Simulation summary

We ran DFT-r2SCAN on La₁₅Ni₂₀HP₂₀O₁₀ (space group I4, no. 79) (treated as non-magnetic) and found that its cell volume per atom is 16.1 Å3/atom.
When Ti₃Al₅ (space group P4/mmm, no. 123) is calculated with DFT-r2SCAN, the cell volume per atom is 16.1 Å3/atom.
When V2O3(SO4)2 (space group C2/c) is calculated with DFT-r2SCAN, the cell volume per atom is 12.5 Å3/atom. Experiment gives V2O3(SO4)2 (P21/c) a volume of 13.47 Å³/atom (diffraction).
When CaNi₂Si (space group P6₃/mmc, no. 194) is calculated with DFT-r2SCAN, the cell volume per atom is 16.7 Å3/atom. In the lab, it shows a volume of 17.16 Å³/atom (diffraction).
We ran DFT-r2SCAN on Cu₈ScGa₇O₁₆ (space group C2/m, no. 12) and found that its cell volume per atom is 11.1 Å3/atom.
We ran DFT-r2SCAN on La₂IrGa (space group Amm2, no. 38) and found that its cell volume per atom is 25.8 Å3/atom.
When K₂HoWO₄(PO₄) (space group Ibca, no. 73) is calculated with DFT-r2SCAN, the cell volume per atom is 15.7 Å3/atom. Experimentally, K2HoWO4(PO4) (Ibca) has a volume of 15.83 Å³/atom (293 K, diffraction).
When Y₅Bi₄Te (space group I4/m, no. 87) is calculated with r²SCAN+rVV10, the cell volume per atom is 30.7 Å3/atom.
We ran DFT-r2SCAN on Ti₂C (space group R-3m, no. 166) (treated as non-magnetic) and found that its cell volume per atom is 13.2 Å3/atom.
When Y₂ReAl₃ (space group R-3m, no. 166) is calculated with DFT-r2SCAN, the cell volume per atom is 19.4 Å3/atom.
We ran DFT-r2SCAN on HfMn₃Pd₁₂ (space group P4/mmm, no. 123) and found that its cell volume per atom is 15.1 Å3/atom.
We ran DFT-r2SCAN on Co₁₆Ru₄₇Hg (space group Cm, no. 8) and found that its cell volume per atom is 12.9 Å3/atom.
When LiLa₂RuO₆ (space group P2₁/c, no. 14) is calculated with DFT-r2SCAN, the cell volume per atom is 12.3 Å3/atom. In experiments on it, the volume is 12.20 Å³/atom (diffraction).
When YTiO₃F (space group C2/m, no. 12) is calculated with DFT-r2SCAN, the cell volume per atom is 13.6 Å3/atom.
When Au₂Be (space group I4/mmm, no. 139) is calculated with DFT-r2SCAN, the cell volume per atom is 14.3 Å3/atom.
When BaBi₂O₄ (space group C2/m, no. 12) is calculated with r²SCAN+rVV10, the cell volume per atom is 18.8 Å3/atom.